Calculated properties

PBEsol run on rhombohedral Ca2 Ga2 Hg1 O6 in R-3m (remark: doubtful) finished: directionally averaged hole effective mass (harmonic mean) = 1.294 mₑ
r²SCAN run on orthorhombic Ni1 Sn4 in Ccce (remark: doubtful: it includes the strain energy of another functional's geometry) finished: E_form = -0.01 eV atom⁻¹
PBEsol run on orthorhombic C1 Ge1 Si1 Sn1 in Pmm2, under an applied pressure of 1.5 GPa finished: volume = 17.5 Å³ per atom
MACE-MPA-0 (machine-learned potential) run on Ba2TiSi2O8 in P4bm finished: volume = 15.3 Å³ per atom [experiment: volume 16.17 Å³/atom (diffraction)]
LAK run on GaAl3As3Sb in Ima2 finished: calculated Eg^dir = 1.046 eV
vdW-DF-cx run on orthorhombic Ag1 H2 Na1 O2 in Pma2 finished: calculated band gap Eg = 1.38 eV
HSEsol run on TaNbO4 in Pmn21 finished: calculated band gap Eg = 0.00 eV
PBE run on orthorhombic ordered CsCuBr2.5I0.5 in Fmm2 finished: E_form = -1.01 eV atom⁻¹
PBEsol run on cubic perovskite KBiO3 in Pm-3m finished: B0 = 95 GPa
MACE-MPA-0 (machine-learned potential) run on In3AsSb2 in Imm2, -1.5% uniaxial strain along [100] finished: lowest zone-center optical phonon frequency (negative if imaginary) = 44.83 cm^-1
PBEsol run on clinopyroxene CaFeSi2O6, +2% isotropic strain within the (100) plane finished: lattice constant a = 9.845 Å, b = 9.012 Å, cell length c = 5.283 Å, density = 3.641 g/cm^3, average nearest-neighbor distance = 1.743 Å, minimum first-shell distance around O = 1.602 Å [experiment: CaFeSi2O6 (C2/c): a = 9.851, b = 9.021, c = 5.252 Å (powder XRD, on the paper's own axes); unstrained CaFeSi2O6 (hedenbergite (monoclinic pyroxene), C2/c): density 3.55 g/cm³]
PBEsol run on cubic SrZrO3 (strontium zirconium oxide) in Pm-3m, using the SrTiO3 cell parameters finished: calculated Eg^dir = 3.418 eV